We ran r2SCAN+SOC on YCuP (space group P-62m) and found that its V/N is 17.3 A^3/atom.

We ran DFT (r2SCAN) on In (space group R-3m, rhombohedral) and found that its V/N is 26.3 A^3/atom. Experiment gives In (I4/mmm) a volume of 26.02 Å³/atom (diffraction).